Relaxed structures from a DFT study of interstitial F in ZrSiO4 (I41/amd)

They can include metastable forms and reference structures, such as a clean host or a free molecule. Learned potentials proposed many of the starting structures, and made any amorphous part.

A periodic cell (FO64Si16Zr16, charge -1), relaxed in r2SCAN with forces of up to 0.12 eV/Å left:
97
Lattice="6.6226 -6.6226 5.988 6.6226 6.6226 5.988 -6.6226 -6.6226 5.988" pbc="T T T"
O -1.23 -1.717 2.688
O 1.209 -1.593 2.66
Si -0.002 -1.659 3.745
Zr 3.33 1.658 3.749
O 3.285 -2.854 4.151
O 3.298 -0.42 4.172
O 0.029 -2.878 4.817
O -0.025 -0.445 4.822
Si 3.304 -1.65 5.236
Zr -0.041 -4.964 5.251
O -4.467 -4.859 5.498
O 4.49 -4.899 5.611
O -2.114 -4.954 5.668
O 2.069 -4.967 5.669
O 2.098 1.646 5.69
O 4.536 1.666 5.663
O 4.533 -1.658 6.299
O 2.091 -1.647 6.315
Si 3.306 -4.959 6.723
Zr -0.001 -1.651 6.734
Zr 6.624 -1.682 6.739
Si 3.32 1.655 6.743
Zr 6.596 5.004 6.745
Si -3.386 -5.042 6.759
O 6.646 -3.779 7.147
O 0.008 -6.184 7.177
O 6.148 -6.227 7.163
O -0.006 -3.74 7.17
O 6.622 0.428 7.163
O 6.629 2.882 7.162
F -4.974 -5.698 7.472
O -2.851 -6.222 7.811
O 3.303 -6.185 7.792
O -3.336 -3.778 7.82
O 3.319 -3.74 7.799
O 3.337 0.427 7.803
O 3.313 2.88 7.806
Zr 3.319 -8.272 8.229
Zr -3.286 -8.24 8.226
Si 0.007 -4.959 8.245
Si 6.695 -5.047 8.206
Zr 3.313 -1.651 8.234
Si 6.627 1.656 8.228
O -1.205 -8.325 8.665
O 1.231 -8.273 8.662
O -1.221 -1.656 8.671
O 5.406 -1.672 8.654
O 7.842 -1.658 8.661
O 1.22 -1.646 8.654
O 1.243 -4.966 9.301
O 5.426 -4.949 9.303
O 5.413 1.665 9.305
O 7.843 1.655 9.301
O -1.178 -4.9 9.357
O 7.782 -4.874 9.463
Si 0.012 -8.281 9.732
Zr 3.354 -4.964 9.716
Si 6.62 -1.651 9.735
Si 0.008 -1.649 9.733
Zr 3.323 1.677 9.727
Zr 9.916 1.667 9.726
O 3.329 -9.465 10.124
O 3.334 -0.443 10.147
O 3.322 -7.042 10.161
O 3.284 -2.876 10.152
O 9.926 -2.877 10.151
O 9.935 -0.437 10.155
O 0.006 -9.5 10.804
O 0 -7.06 10.801
O 0.026 -2.854 10.817
O 6.608 -2.844 10.83
O 0.016 -0.42 10.799
O 6.614 -0.421 10.796
Zr -0.015 -11.586 11.219
Si 3.315 -8.274 11.221
Zr 0.018 -4.956 11.231
Zr 6.613 -4.948 11.227
Si 3.313 -1.657 11.224
Si 9.922 -1.659 11.223
O 2.092 -4.967 11.655
O 4.522 -4.957 11.651
O 2.093 -8.28 12.293
O 4.528 -8.295 12.303
O 4.541 -1.712 12.281
O 8.704 -1.651 12.294
O 11.139 -1.704 12.291
O 2.103 -1.595 12.309
Si 3.309 -4.965 12.728
Zr 6.617 -1.65 12.728
O 6.597 -6.195 13.153
O 6.621 -3.743 13.15
O 3.313 -6.194 13.792
O 3.307 -3.74 13.794
Zr 3.311 -8.304 14.216
Si 6.614 -4.968 14.213
O 5.399 -4.957 15.293
O 7.837 -4.978 15.265

A periodic cell (FO64Si16Zr16, charge +1), relaxed in r2SCAN with forces of up to 0.34 eV/Å left:
97
Lattice="6.6226 -6.6226 5.988 6.6226 6.6226 5.988 -6.6226 -6.6226 5.988" pbc="T T T"
O -1.222 -1.687 2.721
O 1.211 -1.72 2.712
Si 0 -1.659 3.791
Zr 3.333 1.674 3.776
O 3.331 -2.862 4.169
O 3.316 -0.42 4.175
O 0.011 -0.412 4.82
O -0.01 -2.875 4.856
Si 3.328 -1.644 5.243
Zr -0.008 -4.97 5.276
O -4.58 -4.99 5.696
O -2.122 -4.972 5.677
O 2.094 -4.959 5.693
O 4.543 -4.876 5.679
O 4.546 1.649 5.691
O 2.101 1.68 5.699
O 2.104 -1.642 6.298
O 4.545 -1.643 6.323
Zr 0.014 -1.663 6.726
Si -3.337 -4.956 6.755
Si 3.328 -4.949 6.753
Zr 6.631 -1.647 6.755
Si 3.323 1.662 6.764
Zr 6.585 4.805 6.868
O 6.632 -3.809 7.123
O -0.009 -6.184 7.177
O -0.042 -3.756 7.159
O 6.626 0.399 7.191
O 6.62 2.802 7.181
F 6.706 -6.246 7.571
O -3.353 -6.164 7.842
O 3.356 -6.18 7.819
O -3.315 -3.729 7.82
O 3.33 -3.745 7.841
O 3.3 0.438 7.832
O 3.348 2.876 7.843
Zr -3.317 -8.267 8.248
Si -0.006 -4.961 8.241
Zr 3.336 -1.661 8.234
Zr 3.279 -8.281 8.267
Si 6.627 1.596 8.278
Si 6.637 -4.808 8.364
O 1.258 -1.874 8.563
O 1.202 -8.258 8.666
O -1.234 -8.248 8.664
O -1.197 -1.651 8.679
O 5.422 -1.694 8.665
O 7.85 -1.676 8.685
O 1.214 -4.952 9.316
O -1.213 -4.948 9.328
O 5.404 1.644 9.334
O 7.844 1.642 9.34
O 5.394 -4.885 9.36
O 7.865 -4.837 9.38
Si 0.079 -1.773 9.646
Si -0.016 -8.23 9.728
Zr 3.319 1.665 9.745
Zr 3.296 -4.954 9.758
Si 6.627 -1.654 9.755
Zr 9.929 1.665 9.762
O 3.298 -0.437 10.149
O 3.308 -9.491 10.193
O 3.305 -7.049 10.173
O 3.276 -2.873 10.197
O 9.968 -2.863 10.182
O 9.951 -0.427 10.207
O 0.556 -0.328 10.344
O -0.034 -9.438 10.814
O 0.002 -7.031 10.816
O 6.606 -2.861 10.835
O 6.606 -0.427 10.814
O 0 -2.833 10.854
Zr 0.011 -11.477 11.109
Zr 0.001 -4.983 11.235
Si 3.262 -1.636 11.249
Si 3.313 -8.263 11.256
Zr 6.624 -4.946 11.284
Si 9.936 -1.657 11.271
O 2.079 -4.971 11.679
O 4.526 -4.988 11.683
O 2.087 -8.271 12.323
O 4.534 -8.248 12.326
O 8.691 -1.652 12.317
O 2.03 -1.607 12.327
O 4.486 -1.631 12.32
O 11.111 -1.733 12.405
Zr 6.599 -1.638 12.725
Si 3.304 -4.969 12.751
O 6.568 -3.729 13.136
O 6.683 -6.187 13.187
O 3.304 -6.181 13.836
O 3.296 -3.741 13.813
Si 6.641 -4.934 14.211
Zr 3.323 -8.269 14.257
O 5.423 -4.966 15.291
O 7.869 -4.743 15.253
O 6.088 -6.935 17.345

A periodic cell (FO64Si16Zr16, charge +3), relaxed in r2SCAN with forces of up to 0.16 eV/Å left:
97
Lattice="6.6226 -6.6226 5.988 6.6226 6.6226 5.988 -6.6226 -6.6226 5.988" pbc="T T T"
O -1.211 -1.656 2.616
O 1.222 -1.671 2.679
Si -0.018 -1.645 3.746
Zr 3.376 1.65 3.745
O 3.302 -2.844 4.158
O 3.326 -0.418 4.197
O -0.029 -2.858 4.824
O 0.014 -0.413 4.8
Zr 0.013 -4.943 5.254
Si 3.316 -1.648 5.258
O 4.61 -4.716 5.609
O -4.52 -4.979 5.678
O -2.075 -4.972 5.669
O 2.128 -4.933 5.655
O 2.132 1.65 5.686
O 4.573 1.676 5.675
O 2.106 -1.68 6.345
O 4.536 -1.69 6.332
O 4.733 -6.913 6.442
Si 3.381 -4.82 6.631
Si -3.288 -4.951 6.748
Zr 6.629 -1.621 6.749
Si 3.353 1.618 6.741
Zr 0.01 -1.642 6.751
Zr 6.758 4.852 6.777
O 6.652 -3.759 7.123
O 0.044 -6.167 7.162
O 0.046 -3.724 7.179
O 6.639 0.44 7.172
O 6.643 2.859 7.167
O 3.723 -6.369 7.393
F 6.877 -6.147 7.361
O -3.304 -6.163 7.834
O -3.274 -3.72 7.798
O 3.352 0.419 7.83
O 3.369 2.852 7.817
O 3.307 -3.867 7.902
Si 0.062 -4.952 8.241
Zr 3.311 -1.649 8.246
Zr 3.249 -8.433 8.334
Zr -3.284 -8.246 8.274
Si 6.684 -4.797 8.333
Si 6.645 1.64 8.258
O -1.208 -8.246 8.665
O 1.232 -8.219 8.68
O 5.404 -1.668 8.664
O 7.849 -1.661 8.658
O -1.218 -1.609 8.699
O 1.232 -1.61 8.706
O 1.302 -5.024 9.3
O 5.416 -4.966 9.299
O -1.156 -4.937 9.321
O 5.421 1.665 9.318
O 7.865 1.679 9.317
O 7.896 -4.858 9.364
Si 0 -8.22 9.737
Si 6.625 -1.641 9.736
Zr 9.95 1.706 9.694
Si 0.004 -1.609 9.772
Zr 3.363 1.625 9.76
Zr 3.345 -4.889 9.866
O 3.334 -7.036 10.086
O 9.908 -2.891 10.136
O 3.304 -9.489 10.19
O 3.324 -2.847 10.192
O 3.321 -0.425 10.166
O 9.881 -0.404 10.166
O 0.047 -9.452 10.785
O -0.012 -7.029 10.826
O 0.031 -2.853 10.834
O 6.623 -2.86 10.814
O 6.65 -0.42 10.808
O 0.006 -0.415 10.915
Zr 0.072 -11.48 11.118
Si 9.725 -1.668 11.125
Si 3.324 -8.221 11.227
Zr 0.026 -4.972 11.227
Zr 6.679 -4.956 11.266
Si 3.338 -1.62 11.251
O 2.123 -4.931 11.685
O 4.561 -4.938 11.681
O 11.106 -1.711 12.218
O 2.101 -8.217 12.291
O 4.544 -8.217 12.294
O 2.123 -1.63 12.333
O 4.542 -1.62 12.323
O 8.709 -1.69 12.353
Zr 6.592 -1.628 12.725
Si 3.345 -4.939 12.76
O 6.67 -6.173 13.142
O 6.661 -3.718 13.154
O 3.338 -6.159 13.818
O 3.339 -3.711 13.813
Zr 3.328 -8.26 14.189
Si 6.662 -4.951 14.201
O 5.448 -4.964 15.279
O 7.886 -4.931 15.28

A periodic cell (FO64Si16Zr16, atomic moments summing to 0.9 μB), relaxed in r2SCAN with forces of up to 0.21 eV/Å left:
97
Lattice="6.6226 -6.6226 5.988 6.6226 6.6226 5.988 -6.6226 -6.6226 5.988" pbc="T T T"
O 1.197 -1.589 2.642
O -1.209 -2.07 2.668
Si -0.004 -1.629 3.746
Zr 3.31 1.645 3.731
O 3.299 -2.877 4.144
O 3.325 -0.442 4.163
O 0.051 -2.878 4.81
O 0.108 -0.486 4.922
Zr 0.012 -4.96 5.221
Si 3.324 -1.666 5.231
O -4.498 -4.972 5.629
O 2.096 -4.982 5.637
O -2.071 -4.965 5.657
O 4.537 -4.96 5.663
O 2.104 1.656 5.659
O 4.542 1.651 5.656
O 2.126 -1.675 6.325
O 4.552 -1.677 6.295
Si -3.299 -4.975 6.722
Si 3.304 -4.968 6.719
Zr 0.026 -1.673 6.732
Zr 6.635 -1.68 6.731
Si 3.325 1.648 6.729
Zr 6.649 4.946 6.692
O 6.717 -6.156 7.037
O 0.01 -3.764 7.149
O 6.683 -3.76 7.143
O 6.675 2.849 7.122
O 0.01 -6.198 7.154
O 6.626 0.418 7.15
O -3.298 -6.198 7.791
O 3.277 -6.182 7.799
O -3.324 -3.763 7.807
O 3.277 -3.751 7.793
O 3.328 0.428 7.797
O 3.304 2.871 7.796
Zr -3.316 -8.284 8.222
Zr 3.289 -8.291 8.229
Si -0.002 -4.978 8.223
Si 6.624 -5.007 8.207
Zr 3.324 -1.666 8.219
Si 6.64 1.644 8.215
O -1.223 -8.285 8.647
O 1.214 -8.297 8.638
O -1.216 -1.682 8.643
O 1.233 -1.671 8.649
O 5.417 -1.675 8.654
O 7.859 -1.66 8.658
F 5.544 -6.645 8.978
O 7.823 -5.055 9.311
O -1.221 -4.979 9.294
O 1.216 -4.968 9.301
O 5.415 -4.582 9.281
O 7.859 1.646 9.284
O 5.417 1.655 9.287
Si -0.003 -8.286 9.718
Zr 3.291 -4.973 9.71
Si 0.006 -1.672 9.709
Si 6.639 -1.662 9.727
Zr 3.324 1.647 9.721
Zr 9.944 1.648 9.717
O 3.278 -9.514 10.15
O 3.27 -7.083 10.14
O 3.305 -2.889 10.146
O 3.328 -0.447 10.143
O 9.954 -0.442 10.146
O 9.949 -2.885 10.16
O 0.01 -9.501 10.791
O 0.011 -7.066 10.786
O 0.007 -2.888 10.79
O 6.675 -2.868 10.817
O 0.002 -0.45 10.77
O 6.623 -0.436 10.791
Zr 0.025 -11.591 11.209
Si 3.303 -8.295 11.222
Zr 0.008 -4.989 11.216
Zr 6.651 -4.967 11.247
Si 3.324 -1.667 11.213
Si 9.953 -1.656 11.225
O 2.109 -4.984 11.631
O 4.547 -5.012 11.617
O 2.096 -8.283 12.305
O 4.537 -8.298 12.277
O 2.102 -1.672 12.282
O 4.541 -1.668 12.285
O 8.731 -1.656 12.298
O 11.169 -1.633 12.31
Si 3.331 -4.985 12.703
Zr 6.629 -1.653 12.711
O 6.629 -3.753 13.138
O 6.625 -6.191 13.16
O 3.33 -6.197 13.784
O 3.329 -3.755 13.768
Zr 3.321 -8.288 14.212
Si 6.629 -4.969 14.219
O 5.408 -4.959 15.285
O 7.855 -4.97 15.28

A periodic cell (FO64Si16Zr16, charge +2, atomic moments summing to 0.9 μB), relaxed in r2SCAN with forces of up to 0.83 eV/Å left:
97
Lattice="6.6226 -6.6226 5.988 6.6226 6.6226 5.988 -6.6226 -6.6226 5.988" pbc="T T T"
O -1.223 -1.721 2.733
O 1.218 -1.702 2.73
Si -0.002 -1.66 3.8
Zr 3.32 1.667 3.77
O 3.351 -2.869 4.191
O 3.33 -0.427 4.173
O -0.008 -0.415 4.827
O 0.004 -2.88 4.856
Zr -0.004 -4.976 5.286
Si 3.331 -1.64 5.251
O -4.601 -4.972 5.693
O -2.134 -4.977 5.68
O 2.127 -4.974 5.684
O 4.595 -4.965 5.691
O 2.097 1.657 5.698
O 4.545 1.65 5.694
O 2.104 -1.629 6.306
O 4.551 -1.632 6.331
Zr 0.002 -1.669 6.694
Si -3.354 -4.965 6.754
Si 3.351 -4.965 6.755
Zr 6.625 -1.607 6.774
Si 3.319 1.658 6.764
Zr 6.617 4.753 6.933
O -0.022 -3.77 7.143
O 6.626 -3.784 7.143
O 0.002 -6.192 7.179
O 6.624 0.403 7.202
O 6.625 2.785 7.208
F 6.577 -6.254 7.597
O -3.367 -6.181 7.831
O 3.365 -6.179 7.835
O -3.348 -3.741 7.819
O 3.356 -3.741 7.817
O 3.298 0.442 7.845
O 3.352 2.886 7.828
Si -0.005 -4.968 8.237
Zr 3.336 -1.662 8.236
Zr -3.296 -8.27 8.254
Zr 3.292 -8.272 8.263
Si 6.623 1.583 8.303
Si 6.616 -4.812 8.368
O 1.245 -1.907 8.572
O -1.231 -1.835 8.611
O -1.221 -8.225 8.651
O 1.217 -8.236 8.653
O 5.41 -1.667 8.686
O 7.837 -1.665 8.685
O -1.215 -4.927 9.321
O 1.21 -4.916 9.316
O 7.852 -4.878 9.368
O 5.388 -4.847 9.381
O 5.401 1.626 9.351
O 7.844 1.628 9.355
Si 0.02 -1.976 9.576
Si -0.003 -8.157 9.702
Zr 3.319 1.668 9.749
Zr 3.298 -4.953 9.763
Si 6.624 -1.653 9.764
Zr 9.925 1.664 9.751
O 0.144 -0.36 10.129
O 3.281 -9.492 10.183
O 3.296 -7.047 10.167
O 3.285 -2.871 10.185
O 9.959 -2.872 10.185
O 3.211 -0.434 10.169
O 10.018 -0.436 10.176
O -0.018 -9.341 10.816
O 0.008 -6.981 10.802
O 6.631 -2.863 10.836
O 6.622 -0.431 10.827
O -0.007 -2.838 10.9
Zr 0.005 -11.281 11.116
Si 3.297 -8.263 11.244
Zr -0.001 -4.99 11.252
Zr 6.62 -4.948 11.29
Si 9.969 -1.652 11.256
Si 3.267 -1.648 11.252
O -0.039 -0.214 11.462
O 2.077 -4.965 11.682
O 4.524 -4.979 11.692
O 2.073 -8.264 12.318
O 4.521 -8.254 12.307
O 2.037 -1.651 12.334
O 11.193 -1.657 12.343
O 4.498 -1.633 12.311
O 8.739 -1.639 12.317
Zr 6.618 -1.645 12.715
Si 3.301 -4.966 12.756
O 6.603 -3.732 13.132
O 6.644 -6.204 13.226
O 3.31 -6.183 13.835
O 3.28 -3.738 13.82
Zr 3.292 -8.283 14.23
Si 6.627 -4.926 14.218
O 5.411 -4.861 15.298
O 7.847 -4.781 15.284

A periodic cell (FO64Si16Zr16, charge -1), relaxed in r2SCAN with forces of up to 0.14 eV/Å left:
97
Lattice="6.6226 -6.6226 5.988 6.6226 6.6226 5.988 -6.6226 -6.6226 5.988" pbc="T T T"
F 1.136 0.091 2.129
O 1.239 -2.105 2.722
O -1.185 -1.605 2.682
Si 0.044 -1.737 3.749
Zr 3.301 1.688 3.75
O 3.347 -2.847 4.149
O 3.254 -0.421 4.168
O 0.128 -0.475 4.781
O -0.092 -2.9 4.872
Zr -0.012 -4.978 5.247
Si 3.321 -1.647 5.237
O -2.099 -4.941 5.643
O 4.437 -4.798 5.556
O -4.54 -5.041 5.701
O 2.052 -4.954 5.679
O 4.529 1.641 5.661
O 2.103 1.671 5.687
O 2.111 -1.7 6.319
O 4.545 -1.635 6.306
Si -3.29 -4.966 6.744
Si 3.308 -4.949 6.714
Zr 0.012 -1.661 6.735
Zr 6.642 -1.698 6.749
Si 3.326 1.657 6.748
Zr 6.627 5.058 6.77
O 6.014 -6.077 6.941
O 6.559 2.864 7.127
O -0.014 -6.187 7.176
O 6.728 -3.803 7.164
O -0.002 -3.747 7.184
O 6.64 0.421 7.166
O -3.108 -6.153 7.833
O 3.299 -6.187 7.771
O 3.353 -3.753 7.818
O -3.307 -3.724 7.794
O 3.316 0.429 7.812
O 3.324 2.876 7.822
Zr -3.342 -8.26 8.246
Zr 3.323 -8.274 8.228
Si 6.694 -5.125 8.188
Zr 3.325 -1.66 8.235
Si 6.609 1.662 8.22
Si 0.011 -4.967 8.253
O -1.224 -8.287 8.669
O 1.225 -8.278 8.659
O 1.24 -1.676 8.655
O 5.419 -1.684 8.652
O -1.203 -1.646 8.663
O 7.859 -1.648 8.681
O 5.463 -5.077 9.307
O 1.25 -4.974 9.302
O -1.193 -4.927 9.342
O 5.391 1.647 9.297
O 7.826 1.656 9.303
O 7.832 -4.676 9.385
Si 0.003 -8.27 9.734
Zr 3.359 -4.975 9.714
Si 0.023 -1.66 9.733
Si 6.627 -1.664 9.739
Zr 3.3 1.65 9.743
Zr 9.912 1.691 9.707
O 3.313 -7.06 10.142
O 3.316 -9.495 10.164
O 3.325 -2.882 10.166
O 9.969 -2.85 10.151
O 3.327 -0.448 10.152
O 9.952 -0.411 10.173
O 0.008 -9.488 10.81
O 0.011 -7.055 10.806
O 0.022 -2.856 10.824
O 6.569 -2.849 10.844
O 0.05 -0.429 10.783
O 6.614 -0.433 10.8
Zr -0.069 -11.582 11.221
Si 3.32 -8.269 11.228
Zr 0.011 -4.955 11.239
Zr 6.653 -4.96 11.19
Si 3.315 -1.658 11.236
Si 9.944 -1.642 11.233
O 2.112 -4.959 11.647
O 4.552 -4.986 11.636
O 2.103 -8.267 12.302
O 4.54 -8.239 12.3
O 4.525 -1.651 12.314
O 8.714 -1.655 12.295
O 11.154 -1.697 12.311
O 2.095 -1.632 12.313
Si 3.335 -4.963 12.712
Zr 6.612 -1.658 12.736
O 6.646 -6.199 13.137
O 6.629 -3.748 13.149
O 3.311 -6.181 13.79
O 3.36 -3.741 13.78
Zr 3.325 -8.265 14.229
Si 6.635 -4.977 14.209
O 5.403 -4.983 15.268
O 7.853 -4.966 15.282

A periodic cell (FO64Si16Zr16, charge -1), relaxed in r2SCAN:
97
Lattice="6.6226 -6.6226 5.988 6.6226 6.6226 5.988 -6.6226 -6.6226 5.988" pbc="T T T"
O -1.244 -1.666 2.654
O 1.209 -1.659 2.665
Si -0.027 -1.652 3.726
Zr 3.316 1.631 3.73
O 3.305 -2.886 4.168
O 3.319 -0.451 4.159
O -0.015 -2.869 4.807
O -0.013 -0.429 4.8
Zr -0.032 -4.958 5.249
Si 3.306 -1.665 5.239
O -2.143 -4.904 5.596
O 4.525 -4.938 5.626
O -4.56 -4.97 5.663
O 2.099 -4.985 5.706
O 2.105 1.65 5.656
O 4.542 1.629 5.672
O 2.08 -1.648 6.302
O 4.517 -1.64 6.325
Si -3.322 -4.974 6.712
Zr -0.004 -1.643 6.72
Si 3.318 1.663 6.739
Zr 6.604 4.957 6.744
Si 3.356 -4.969 6.757
Zr 6.611 -1.671 6.75
O -0.431 -6.101 7.104
O 6.626 -6.191 7.175
O 6.601 -3.755 7.187
O 0.016 -3.721 7.162
O 6.644 0.424 7.155
O 6.62 2.864 7.156
F 1.662 -6.876 7.46
O -3.324 -6.191 7.79
O -3.301 -3.755 7.777
O 3.284 -3.72 7.803
O 3.287 0.436 7.807
O 3.374 2.862 7.83
O 3.738 -6.097 7.864
Zr -3.303 -8.289 8.221
Zr 3.217 -8.229 8.185
Si -0.054 -4.969 8.209
Zr 3.305 -1.643 8.245
Si 6.629 1.645 8.23
Si 6.623 -4.973 8.253
O -1.215 -1.637 8.639
O -1.217 -8.264 8.669
O 7.846 -1.693 8.664
O 1.221 -1.647 8.663
O 5.408 -1.616 8.676
O 1.197 -8.696 8.756
O 1.204 -4.995 9.256
O 7.863 -4.968 9.301
O -1.223 -4.937 9.339
O 5.413 1.616 9.304
O 7.844 1.664 9.31
O 5.446 -4.902 9.37
Zr 3.335 -4.958 9.716
Si -0.004 -1.664 9.726
Si 6.633 -1.65 9.748
Zr 9.92 1.632 9.75
Zr 3.3 1.68 9.711
Si -0.019 -8.371 9.757
O 3.338 -9.487 10.139
O 3.218 -7.052 10.129
O 10.051 -2.912 10.07
O 3.317 -2.869 10.157
O 9.879 -0.48 10.176
O 3.314 -0.429 10.166
O 0.039 -7.101 10.78
O -0.004 -2.886 10.796
O 6.579 -2.864 10.813
O -0.016 -0.451 10.806
O 6.709 -0.43 10.823
O -0.122 -9.534 10.878
Zr -0.013 -11.613 11.235
Si 3.29 -8.272 11.203
Zr 0.004 -4.989 11.205
Zr 6.626 -4.942 11.242
Si 9.939 -1.753 11.195
Si 3.329 -1.652 11.239
O 2.081 -4.959 11.643
O 4.512 -5.007 11.65
O 8.726 -2.1 12.192
O 2.077 -8.312 12.288
O 4.516 -8.24 12.275
O 2.093 -1.661 12.299
O 4.545 -1.665 12.311
O 11.137 -1.637 12.284
Si 3.295 -4.978 12.723
Zr 6.71 -1.608 12.764
O 6.638 -6.187 13.146
O 6.551 -3.759 13.125
O 3.28 -6.199 13.799
O 3.304 -3.76 13.798
Zr 3.313 -8.294 14.202
Si 6.606 -4.96 14.214
O 5.383 -4.995 15.282
O 7.82 -4.969 15.296

A periodic cell (FO64Si16Zr16, atomic moments summing to 0.9 μB), relaxed in r2SCAN with forces of up to 0.35 eV/Å left:
97
Lattice="6.6226 -6.6226 5.988 6.6226 6.6226 5.988 -6.6226 -6.6226 5.988" pbc="T T T"
O -1.212 -1.676 2.67
O 1.232 -1.664 2.669
Si 0.009 -1.662 3.736
Zr 3.323 1.643 3.741
O 3.33 -2.876 4.153
O 3.331 -0.445 4.162
O 0.006 -2.887 4.803
O 0.008 -0.454 4.816
Zr -0.017 -4.947 5.19
Si 3.323 -1.666 5.236
O -2.132 -4.876 5.606
O 2.137 -4.923 5.603
O -4.549 -4.986 5.663
O 4.554 -4.958 5.652
O 2.095 1.644 5.667
O 4.533 1.635 5.667
O 2.098 -1.668 6.303
O 4.537 -1.673 6.319
Si -3.32 -4.958 6.719
Si 3.332 -4.97 6.719
Zr 0.012 -1.69 6.734
Zr 6.632 -1.673 6.744
Si 3.316 1.636 6.736
Zr 6.63 4.956 6.736
O -0.772 -6.166 7.142
O 0.064 -3.831 7.133
O 6.625 -6.201 7.164
O 6.627 -3.756 7.178
O 6.627 0.416 7.155
O 6.627 2.865 7.16
F 1.146 -6.232 7.374
O -3.283 -6.197 7.778
O 3.453 -6.193 7.797
O -3.31 -3.758 7.808
O 3.292 -3.764 7.807
O 3.309 0.416 7.809
O 3.333 2.852 7.814
Zr -3.307 -8.303 8.229
Zr 3.329 -8.294 8.23
Si -0.002 -5.042 8.229
Si 6.628 -4.982 8.238
Zr 3.321 -1.673 8.236
Si 6.629 1.639 8.219
O -1.204 -1.697 8.647
O 1.22 -8.378 8.67
O -1.209 -8.336 8.666
O 1.228 -1.676 8.653
O 7.852 -1.657 8.673
O 5.415 -1.644 8.685
O 5.418 -4.965 9.321
O 7.855 -4.99 9.303
O -1.208 -4.947 9.34
O 5.411 1.632 9.298
O 7.843 1.638 9.294
O 1.192 -4.947 9.367
Si 0.006 -8.331 9.746
Zr 3.315 -4.981 9.73
Si 0.01 -1.678 9.729
Zr 9.943 1.647 9.729
Zr 3.3 1.651 9.724
Si 6.64 -1.653 9.754
O 3.307 -9.501 10.141
O 3.299 -7.071 10.149
O 3.308 -2.891 10.146
O 9.951 -2.894 10.144
O 9.941 -0.457 10.167
O 3.331 -0.447 10.17
O -0.002 -9.531 10.829
O 0.006 -7.089 10.792
O 0.009 -2.878 10.819
O 6.634 -2.88 10.816
O 0.003 -0.451 10.791
O 6.664 -0.438 10.851
Zr -0.001 -11.613 11.232
Si 3.315 -8.29 11.224
Zr 0.009 -4.976 11.222
Zr 6.628 -4.988 11.22
Si 3.32 -1.681 11.227
Si 9.946 -1.687 11.229
O 2.101 -4.985 11.659
O 4.537 -4.986 11.652
O 2.098 -8.296 12.302
O 4.542 -8.297 12.29
O 2.1 -1.666 12.298
O 4.538 -1.737 12.297
O 8.733 -1.742 12.305
O 11.168 -1.684 12.295
Si 3.32 -4.988 12.726
Zr 6.63 -1.71 12.74
O 6.631 -6.215 13.145
O 6.615 -3.777 13.137
O 3.323 -6.209 13.797
O 3.311 -3.768 13.799
Zr 3.319 -8.291 14.22
Si 6.623 -4.995 14.215
O 5.408 -4.989 15.287
O 7.844 -4.981 15.284

A periodic cell (FO64Si16Zr16, charge -1), relaxed in r2SCAN with forces of up to 0.16 eV/Å left:
97
Lattice="6.6226 -6.6226 5.988 6.6226 6.6226 5.988 -6.6226 -6.6226 5.988" pbc="T T T"
F 1.077 0.096 2.38
O 1.228 -2.134 2.698
O -1.197 -1.609 2.664
Si 0.04 -1.72 3.727
Zr 3.272 1.693 3.738
O 3.337 -2.854 4.149
O 3.249 -0.424 4.159
O 0.106 -0.473 4.784
O -0.096 -2.89 4.851
Zr -0.02 -4.968 5.233
Si 3.311 -1.647 5.23
O -2.108 -4.94 5.633
O 4.441 -4.829 5.569
O 4.512 1.644 5.645
O -4.548 -5.029 5.681
O 2.045 -4.95 5.669
O 2.087 1.664 5.676
O 2.1 -1.694 6.311
O 4.533 -1.638 6.3
Si -3.303 -4.961 6.729
Si 3.294 -4.947 6.709
Zr -0.004 -1.655 6.713
Zr 6.626 -1.703 6.741
Si 3.313 1.656 6.735
Zr 6.6 5.029 6.737
O 6.14 -6.097 6.925
O 6.546 2.853 7.108
O -0.031 -6.182 7.163
O 6.704 -3.802 7.155
O -0.011 -3.743 7.168
O 6.625 0.414 7.157
O -3.166 -6.155 7.816
O 3.3 -6.186 7.764
O 3.334 -3.75 7.813
O -3.318 -3.722 7.78
O 3.306 0.431 7.801
O 3.309 2.877 7.807
Zr -3.36 -8.264 8.24
Zr 3.309 -8.273 8.219
Si 6.705 -5.109 8.205
Si -0.006 -4.961 8.239
Zr 3.307 -1.657 8.225
Si 6.6 1.657 8.207
O 1.21 -8.274 8.649
O -1.223 -1.655 8.638
O 1.222 -1.669 8.643
O 5.4 -1.687 8.645
O -1.24 -8.288 8.658
O 7.841 -1.646 8.674
O 5.45 -5.076 9.293
O 1.233 -4.975 9.29
O -1.215 -4.927 9.322
O 5.381 1.653 9.284
O 7.818 1.653 9.289
O 7.814 -4.558 9.392
Si -0.013 -8.273 9.723
Zr 3.346 -4.971 9.705
Si -0.001 -1.663 9.71
Si 6.608 -1.659 9.733
Zr 3.292 1.655 9.728
Zr 9.907 1.686 9.702
O 3.3 -9.492 10.149
O 3.296 -7.057 10.131
O 9.967 -2.847 10.141
O 3.313 -0.441 10.14
O 3.296 -2.876 10.164
O 9.93 -0.41 10.16
O -0.006 -9.489 10.8
O -0.008 -7.055 10.793
O 0.005 -2.859 10.806
O -0.014 -0.434 10.758
O 6.598 -0.422 10.788
O 6.526 -2.83 10.852
Zr -0.067 -11.585 11.21
Si 3.303 -8.267 11.216
Zr -0.006 -4.964 11.222
Zr 6.635 -4.943 11.186
Si 3.29 -1.646 11.228
Si 9.924 -1.639 11.221
O 2.095 -4.961 11.637
O 4.535 -4.979 11.625
O 2.085 -8.267 12.29
O 4.522 -8.241 12.285
O 8.694 -1.654 12.283
O 11.132 -1.688 12.301
O 2.065 -1.595 12.304
O 4.496 -1.644 12.31
Si 3.319 -4.963 12.702
Zr 6.59 -1.649 12.728
O 6.629 -6.192 13.125
O 6.615 -3.745 13.141
O 3.299 -6.18 13.779
O 3.343 -3.74 13.769
Zr 3.307 -8.264 14.215
Si 6.62 -4.976 14.2
O 5.388 -4.977 15.259
O 7.841 -4.967 15.27
